Calculated properties

Task: estimate the RPBE result for the Nb-Au compound NbAu2 (P6/mmm).
Answer: heat of formation -0.13 eV atom⁻¹

Task: estimate the rVV10 result for bixbyite In2O3 (Ia-3).
Answer: calculated minimum direct band gap 0.73 eV
In the lab, it shows an optical gap of 3.7 eV.

Task: estimate the PBE+U result for strontium hexaferrite (SrFe12O19).
Answer: magnetization M 0.62 μB/atom
In the lab, SrFe12O19 (P63/mmc) shows a saturation moment per atom of 0.631 μB (M-type hexagonal ferrite, per formula unit, at 0 K).

Task: estimate the AM05 result for half-Heusler ErPdBi.
Answer: a-axis lattice constant 6.584 angstrom
In the lab, it shows a = 6.595 Å (300 K, powder X-ray diffraction).

Q: What does RPBE give for fluorite-type SrCl2 (Fm-3m)?
A: The ν_TO(Γ) is 107 1/cm.
Experiment gives it a zone-centre TO phonon of 148 cm⁻¹ (fluorite, 298 K).

Q: What does r2SCAN+D4 give for half-Heusler MnIrSn?
A: The atomic volume is 19.1 Å^3/atom.
In the lab, it shows a volume of 19.69 Å³/atom (diffraction).

Q: What does PBE0 give for beta-gallium oxide?
A: The atomic volume is 10.5 Å^3/atom.
Experiment gives Ga2O3 (C2/m) a volume of 10.44 Å³/atom (273 K, diffraction).

Task: estimate the PBE0 result for CsCuZrS3 (Cmcm) (on the r2SCAN structure).
Answer: calculated band gap E_g 2.21 eV
Measurements on it find a band gap of 1.42 eV (diffuse reflectance).

Task: estimate the r2SCAN meta-GGA result for Ba (Im-3m).
Answer: effective isotropic shear modulus μ 5.92 GPa, tensile modulus (isotropic) 14.4 GPa, ν_iso 0.217, c11 12.7 GPa, c12 6.4 GPa and c13 6.4 GPa
Experiment gives it a shear modulus of 4.86 GPa (bcc, 298 K, annealed), a Young's modulus of 12.4 GPa (BCC, 298 K), a Poisson's ratio of 0.28 (bcc, polycrystal, derived from measured elastic moduli), a C11 of 12.6 GPa (single crystal) and a C12 of 8 GPa (single crystal).

Q: What does HSE06 hybrid DFT give for zinc aluminate spinel (Fd-3m) (remark: the highest of several)?
A: The LO phonon frequency at Γ is 837 1/cm.

Task: estimate the HSE06+D3 result for rhombohedral sulfur (R-3).
Answer: a-axis lattice constant 10.610 angstrom and cell parameter along the c axis 4.132 angstrom
When it is measured, a = 10.818, c = 4.28 Å (rhombohedral S6, hexagonal axes).

Task: estimate the rev-vdW-DF2 result for the Ce-Sn compound CeSn3 (Pm-3m).
Answer: a-axis lattice constant 4.699 angstrom
When CeSn3 (Pm-3m) is measured, a = 4.722 Å (ordered Cu3Au type).

Task: estimate the AFQMC, under hydrostatic pressure result for chalcopyrite copper aluminum disulfide (on the r2SCAN structure) (remark: in a supercell of 8 atoms, carried to the infinite crystal by the RPA).
Answer: bulk modulus K 87 GPa
In experiments on CuAlS2 (I-42d), the bulk modulus is 99 GPa (chalcopyrite).

Q: What does r2SCAN+D4 give for iridium germanide (IrGe) (Pnma)?
A: The atomic volume is 15.5 Å^3/atom.
In experiments on IrGe (Pnma), the volume is 15.37 Å³/atom (diffraction).

Task: estimate the B3LYP result for YAG (Y3Al5O12) (Ia-3d) (on the r2SCAN structure).
Answer: calculated band gap E_g 6.64 eV
In experiments on it, the optical gap is 6.4 eV (garnet, single crystal).

Q: What does GGA-PBE give for B2 TmZn?
A: The effective isotropic shear modulus μ is 35.5 GPa, the tensile modulus (isotropic) is 90.2 GPa, the ν_iso is 0.272, the c11 is 96.3 GPa, the c12 is 50.7 GPa and the c13 is 50.7 GPa.
Measurements on it find a shear modulus of 38.1 GPa (single crystal, 300 K, Hill average of measured single-crystal elastic constants), a Young's modulus of 97 GPa (single crystal, 300 K, Hill average of measured single-crystal elastic constants), a Poisson's ratio of 0.27 (single crystal, 300 K, Hill average of measured single-crystal elastic constants), a C11 of 103.03 GPa (300 K) and a C12 of 55.2 GPa (at 300 K).

Q: What does revPBE+D3 give for 1T-TiS2 (P-3m1)?
A: The a-axis lattice constant is 3.333 angstrom and the cell parameter along the c axis is 5.359 angstrom.
When TiS2 (P-3m1) is measured, a = 3.407, c = 5.696 Å.

Q: What does optB86b-vdW give for chalcopyrite cadmium germanium arsenide?
A: The effective isotropic shear modulus μ is 27.1 GPa, the tensile modulus (isotropic) is 70.1 GPa, the ν_iso is 0.294, the c11 is 83.3 GPa, the c12 is 43.8 GPa and the c13 is 45.5 GPa.
Experimentally, CdGeAs2 (I-42d) has a shear modulus of 28 GPa, a Young's modulus of 76 GPa, a Poisson's ratio of 0.315, a C11 of 94.5 GPa (chalcopyrite, single crystal, 290 K, ultrasonic wave velocity), a C12 of 60.5 GPa (single crystal) and a C13 of 59.7 GPa (chalcopyrite, single crystal, 290 K, ultrasonic wave velocity).

Q: What does vdW-DF3-opt2 give for L21 Ni2ZrAl?
A: The heat of formation is -0.63 eV atom⁻¹.

Task: estimate the revPBE result for tetragonal BiOI (P4/nmm) (remark: it relaxed far from the starting structure; the highest of several in any direction).
Answer: LO phonon frequency at Γ 455 1/cm

Task: estimate the BLYP result for inverse spinel iron orthotitanate (Imma).
Answer: magnetization M 0.01 μB/atom
In the lab, Fe2TiO4 (ulvöspinel, Fd-3m) shows a saturation moment per atom of 0.029 μB (in a saturating field, approximate; weak net moment of a nominal antiferromagnet).

Q: What does AM05 give for tetragonal potassium superoxide?
A: The atomic volume is 17.2 Å^3/atom.
As measured, it has a volume of 18.16 Å³/atom (diffraction).

Task: estimate the optB86b-vdW result for sodium hexatitanate (C2/m).
Answer: atomic volume 12.2 Å^3/atom
Experiment gives Na2Ti6O13 (C2/m) a volume of 12.20 Å³/atom (diffraction).

Task: estimate the r2SCAN meta-GGA result for indium(III) chloride (C2/m).
Answer: atomic volume 28.3 Å^3/atom